Simulation summary

compound & space group & case & method & remark & result & experiment \\
\hline
zinc-blende GaSb & F-43m & - & HSE06 hybrid DFT & - & calculated E$_{g}$ (direct) 0.777 eV & band gap = 0.72 eV (cubic, 300 K) \\
BiBaO$_{2}$Cl & Cmcm & - & HSEsol & - & calculated E$_{g}$ (direct) 4.262 eV & band gap = 3.71 eV (powder, UV-vis diffuse reflectance) \\
Ge$_{5}$SSe$_{3}$Te & R3m & - & DFT-LDA & doubtful: it relaxed to a cell whose proportions differ from the given one's by over 8% & calculated E$_{g}$ (direct) 0.348 eV & - \\
YInSc$_{3}$N$_{5}$ & Imm2 & - & TASK & - & calculated E$_{g}$ (direct) 1.598 eV & - \\
Ba$_{5}$SSe$_{4}$ & Immm & - & HSE06 hybrid DFT & - & calculated E$_{g}$ (direct) 2.969 eV & - \\
Cd5S4Se & R3m & at 6 GPa & LAK & - & calculated E$_{g}$ (direct) 1.726 eV & - \\
W$_{2}$YCsO$_{8}$ & P$\bar{3}$m1 & - & HSE06 hybrid DFT & - & calculated E$_{g}$ (direct) 6.293 eV & - \\
K2NiF4-type ZrBa$_{2}$O$_{4}$ & - & -1.5% isotropic strain within the (001) plane & GW (G0W0@r2SCAN) & - & calculated E$_{g}$ (direct) 4.975 eV & - \\
Zn$_{3}$CdS$_{3}$Te & P3m1 & uniaxial strain ∥ [1$\bar{1}$00]: +1.5% & HSE06 hybrid DFT & - & calculated E$_{g}$ (direct) 1.088 eV; strain energy 1.149 meV per atom; uniaxial stress (+ tensile, − compressive) 1.048 GPa & - \\
4H-gallium monoselenide & - & uniaxial strain ∥ [11$\bar{2}$0]: +2% & TASK & - & calculated E$_{g}$ (direct) 2.074 eV & GaSe (P63mc): band gap = 3.5 eV (film, 1 layer, 77 K, scanning tunnelling spectroscopy) \\
B$_{2}$ClBr$_{5}$ & Pm & at 2 GPa & HSE06+D3 & - & calculated E$_{g}$ (direct) 5.066 eV & - \\
auric bromide & P$\bar{1}$ & at 3 GPa & vdW-DF3-opt1 & - & calculated E$_{g}$ (direct) 0.618 eV & - \\
gamma-trigermanium tetranitride & - & uniaxial strain ∥ [001]: -1% & GW (G0W0@HSE06) & - & calculated E$_{g}$ (direct) 3.583 eV & - \\
zinc-blende beryllium selenide & - & at 10 GPa & PBEsol+D3(BJ) & - & calculated E$_{g}$ (direct) 4.915 eV & BeSe (zincblende, F-43m) at ambient pressure: smallest direct gap = 5.5 eV (direct gap at zone centre) \\
CaPbSe2 & P4/mmm & - & HLE17 & - & calculated E$_{g}$ (direct) 1.458 eV & - \\
zinc-blende BeS & F-43m & +2% uniaxial strain along [110], other dimensions held & HSE06 hybrid DFT & - & calculated E$_{g}$ (direct) 6.641 eV & - \\
GeZr$_{4}$S$_{3}$Se$_{7}$ & P3m1 & lattice parameters set to HfZr$_{4}$S$_{3}$Se$_{7}$ values & optB88-vdW & doubtful: the gap is so narrow that the bands may be crossed or inverted & calculated E$_{g}$ (direct) 0.459 eV & - \\
YPb2SbO6 & C2/m & +3% shear strain between [001] and [010] & DFT (PBEsol) & - & calculated E$_{g}$ (direct) 2.336 eV & - \\
In$_{3}$N$_{2}$P & P31m & - & r2SCANh & - & calculated E$_{g}$ (direct) 0.187 eV & - \\
AlGa$_{2}$P$_{2}$As & I$\bar{4}$m2 & - & MS2 & - & calculated E$_{g}$ (direct) 1.881 eV & - \\
chalcopyrite zinc germanium diphosphide & I$\bar{4}$2d & - & mBJ & - & calculated E$_{g}$ (direct) 2.090 eV & smallest direct gap = 2.34 eV (chalcopyrite, 298 K, at Gamma) \\
Cs4ZnSb2 & #166 & - & PBEsol+SOC & - & calculated E$_{g}$ (direct) 1.012 eV & - \\
dolomite-type MgSrC$_{2}$O$_{6}$ & - & +1% isotropic strain within the (0001) plane & HSE06 hybrid DFT & - & calculated E$_{g}$ (direct) 7.224 eV & - \\
GaAgCl$_{3}$Br & P1 & uniaxial strain ∥ [100]: +2% & HSE06 hybrid DFT & - & calculated E$_{g}$ (direct) 4.748 eV & - \\
BiK$_{2}$YSeS$_{3}$ & Pm & - & M11 & - & calculated E$_{g}$ (direct) 7.309 eV & - \\
KH$_{4}$WNS$_{4}$ & I$\bar{4}$ & - & HSE06+D3 & - & calculated E$_{g}$ (direct) 2.906 eV & - \\
cubic strontium titanium trioxide & - & - & RS-DDH & - & calculated E$_{g}$ (direct) 3.854 eV & smallest direct gap = 3.75 eV (perovskite, ellipsometry) \\
InGa2Al3P6 & P-4m2 & - & sX-LDA & - & calculated E$_{g}$ (direct) 1.905 eV & - \\
Hg$_{2}$Cu$_{4}$SiGeS$_{8}$ & Pm & - & HSE06 hybrid DFT & - & calculated E$_{g}$ (direct) 1.468 eV & - \\
gallium monosulfide & R$\bar{3}$m & +1.5% shear deformation between [11$\bar{2}$0] and [0001] & BEEF-vdW & - & calculated E$_{g}$ (direct) 1.564 eV & GaS (3-layer polytype, R-3m): band gap = 2.55 eV (film, room-temperature photoluminescence) \\
Cu2ZnSiO4 & C2/m & - & HSE06 hybrid DFT & - & calculated E$_{g}$ (direct) 3.120 eV & - \\
Cu$_{2}$MgGeSe$_{4}$ & I$\bar{4}$2m & uniaxial strain ∥ [001]: -3% & LDA+U & - & calculated E$_{g}$ (direct) 0.375 eV & - \\